Calculated properties

Formula; Space group; Case; expt.; Functional; Remark; Result
orthorhombic Al4Cu2AsPSe4; C222; -; -; PET-OMAD-S (machine-learned potential); -; atomic volume 21.4 A^3/atom
chalcopyrite silver gallium sulfide; -; (100) in-plane biaxial strain of +1.2%; unstrained AgGaS2 (I-42d): volume = 21.30 Å³/atom (diffraction); PBEsol; -; atomic volume 21.1 A^3/atom
tetragonal ordered PbZr0.5Ti0.5O3; P4/mmm; -; -; TASK; -; 50th-percentile optical transition energy 7.196 eV
tetragonal LiNa2SbTe4; I-4; -; -; PBEsol; doubtful: the gap is so narrow that the bands may be inverted; electron effective mass m* 1.52 m_e
TaAl2; P6422; -; -; HSE06; -; density of electronic states g(E) within roughly 0.2 eV on either side of the Fermi level 0.432 states/eV per atom
rhombohedral ordered Sr0.5Ca0.5O; R-3m; (0001) in-plane biaxial strain of -2%; -; PBEsol; -; electron effective mass m* 0.51 m_e
monoclinic Fe2S3N; C2/m; ordering with C2/m symmetry, 50% of pairs unlike; -; PET-OMat-S (machine-learned potential); -; "Voigt–Reuss–Hill shear modulus 130.7 GPa; Young's modulus (Voigt–Reuss–Hill average) 315.6 GPa; largest normal-mode wavenumber at the simulation cell's Brillouin-zone center 561.9 1/cm; ΔE relative to the Pm configuration -19.65 meV/atom; Poisson's ratio ν_H in the Hill approximation 0.207; longitudinal acoustic velocity (polycrystalline average) 8.322 km s⁻¹"
α-rhombohedral boron; -; -; B (amorphous): smallest direct gap = 2.08 eV (298 K, onset of direct absorption, tentative assignment, 0.37 um film, optical absorption); HSEsol; -; theoretical min. direct gap 2.425 eV
tetragonal Ir3MoHf4; I4/mmm; -; -; MVS; -; density of electronic states g(E) within roughly 0.2 eV on either side of the Fermi level 0.345 states/eV per atom
tetragonal ordered V3Al0.5Ga0.5; P-4m2; -1.5% (001) biaxial strain, out-of-plane dimension fixed; -; PBEsol; -; "⟨d_NN⟩ 2.397 Å; shortest V–neighbor distance in the first coordination shell 2.301 Å; longest V–X distance (X = first-shell neighbor) 2.891 Å"
hexagonal Co6TiGe6; P6/mmm; ε_[0001] = -1.5%, uniaxial; -; PET-OMat-S (machine-learned potential); -; "E(ε) − E(0) 3.296 meV/atom; uniaxial stress (tension positive) -5.398 GPa"
PtAuIn3; P2/m; -; -; PBEsol; -; density of electronic states g(E) within roughly 0.2 eV on either side of the Fermi level 0.307 states/eV per atom
hexagonal GaMnVC; P-6m2; -; -; PBEsol+DMFT; -; "maximum dynamically screened moment of a d shell in the paramagnetic state 0.891 μ_B; largest instantaneous d-shell moment m_inst 2.113 μ_B; mass enhancement m*/m 1.852"
CuPt-ordered In2AsSb; R3m; at 6 GPa; -; r²SCAN; -; volume change -9.272 %
monoclinic InAu3Ag2; C2; -; -; mBEEF; -; density of electronic states g(E) within roughly 0.2 eV on either side of the Fermi level 0.310 states/eV per atom
trigonal AlNbTiC; P-3m1; ordering with P-3m1 symmetry, 17% of pairs unlike; -; r²SCAN; -; theoretical E_g 0.00 eV